First-principles data

Calculations on lutetium orthotantalate (LuTaO4) (space group P2/c) with PBE yield a shortest distance from Lu to its first shell of neighbours of 2.187 Å and a longest distance from Lu to its first shell of neighbours of 2.296 Å.
With PBEsol+SOC, we obtain for B1 sodium iodide a hole mass (harmonic mean over directions) of 0.653 m_e.
Calculations on NiInSn (space group Cm) with PBEsol (remark: doubtful) yield a density of states within about 0.2 eV of the Fermi level of 0.420 states/eV per atom.
With PBE, we obtain for Ag11CuSn4 (space group Pm) a shortest distance from Ag to its first shell of neighbours of 2.886 Å and a longest distance from Ag to its first shell of neighbours of 3.143 Å.
Calculations on titanium orthosilicate (TiSiO4) (space group F-43m) with SevenNet-l3i5 (machine-learned potential) yield a shear modulus (Hill average) of 24.25 GPa, a Young's modulus (Hill average) of 67.55 GPa, an elastic constant C11 of 126.2 GPa, an elastic constant C12 of 94.51 GPa and an elastic constant C44 of 32.29 GPa.
Calculations on NbCrAlC (space group P-6m2) ((11-20) biaxial strain, ε = +0.8%) with AM05 yield a density of states within about 0.2 eV of the Fermi level of 0.685 states/eV per atom.
Calculations on a free-standing 2D crystal of Ge2NCl (+2% in-plane biaxial strain) with PBE yield a mean distance to the nearest neighbour of 2.130 Å, a height between the outermost atoms of 6.215 Å, a shortest distance from Cl to its first shell of neighbours of 2.502 Å and a longest distance from Cl to its first shell of neighbours of 2.502 Å.
With MACE-MPA-0 (machine-learned potential), we obtain for TaNb7C4N4 (space group C2) a bulk modulus of 327 GPa.
Calculations on NaCl-type yttrium(III) phosphide with PBEsol+SOC yield a density of states within about 0.2 eV of the Fermi level of 0.113 states/eV per atom.
Calculations on Mn4Ni3Pd (space group Im-3m) with SevenNet-0 (machine-learned potential) yield a volume of 13 Å³/atom.
With HSE06@PBE, we obtain for magnesium ditantalate (MgTa2O6) (space group P42/mnm) a calculated band gap of 4.8 eV. In the lab, it shows an optical gap of 4.28 eV (at an unstated temperature, from the absorption edge in transmission, on a single crystal).
Calculations on CaZn2 (space group Imma) with PET-OMat-S (machine-learned potential) yield a volume of 21 Å³/atom.
Calculations on HfWO5 (space group Pmn21) with PET-MAD-S 1.6 (machine-learned potential) yield a lowest optical phonon at the zone centre (negative if imaginary) of -52.30 cm⁻¹.
Calculations on Hf4C3N (space group Pm-3m) (+1.6% biaxial strain in the (001) plane) with CHGNet 0.3.0 (machine-learned potential) yield an energy relative to the unstrained cell of 8.120 meV/atom and a mean in-plane stress, positive in tension of 5.922 GPa.
With PBEsol, we obtain for Ta2CrC2 (space group R-3m) (without spin polarization) a volume of 11 Å³/atom.
With PBE, we obtain for Al2AsSb (space group P-4m2) a hole mass (harmonic mean over directions) of 0.179 m_e, a shear modulus (Hill average) of 34.52 GPa, a Young's modulus (Hill average) of 86.00 GPa, an elastic constant C11 of 108.6 GPa and an elastic constant C12 of 20.62 GPa.